Within PBEsol, Mg3 Si1 (P6$_3$/m, No. 176) (remark: doubtful: the k-mesh, or the interpolation on it, may be too coarse) is found to have a DOS within ~0.2 eV of E$_F$ of 0.371 states/eV per atom. Mo1 Sb2 (Pnnm, No. 58) was studied in LAK, where its DOS within ~0.4 eV of E$_F$ equals 0.679 states/eV per atom. Within PBEsol, Nb2 Pd3 Se8 (Pbam, No. 55) is found to have an average volume per atom of 22.1 Å3/atom. Ag2 Al1 In1 O4 (P1, No. 1) was studied in SevenNet-l3i5 (machine-learned potential), where its ΔH$_f$ equals -1.46 eV per atom. Within r2SCAN, Ge2 Hf1 Si2 Ti3 (Pm, No. 6) is found to have a ΔH$_f$ of -0.73 eV per atom. cubic Cs3AlF6 (Fm-3m) (+1% uniaxial strain along [111]) was studied in PBEsol, where its m$_e$* equals 0.43 mₑ. Mo1 Nb1 (Pm-3m, No. 221) was studied in PET-OMat-S (machine-learned potential), where its average volume per atom equals 16.9 Å3/atom. When B1 Er1 Ni4 (P6/mmm) is measured, a = 4.957, c = 6.932 Å (295 K, powder XRD). Within PBE, B1 Er1 Ni4 (P6/mmm, No. 191) is found to have an a-axis lattice constant of 4.940 Å and a c of 6.934 Å.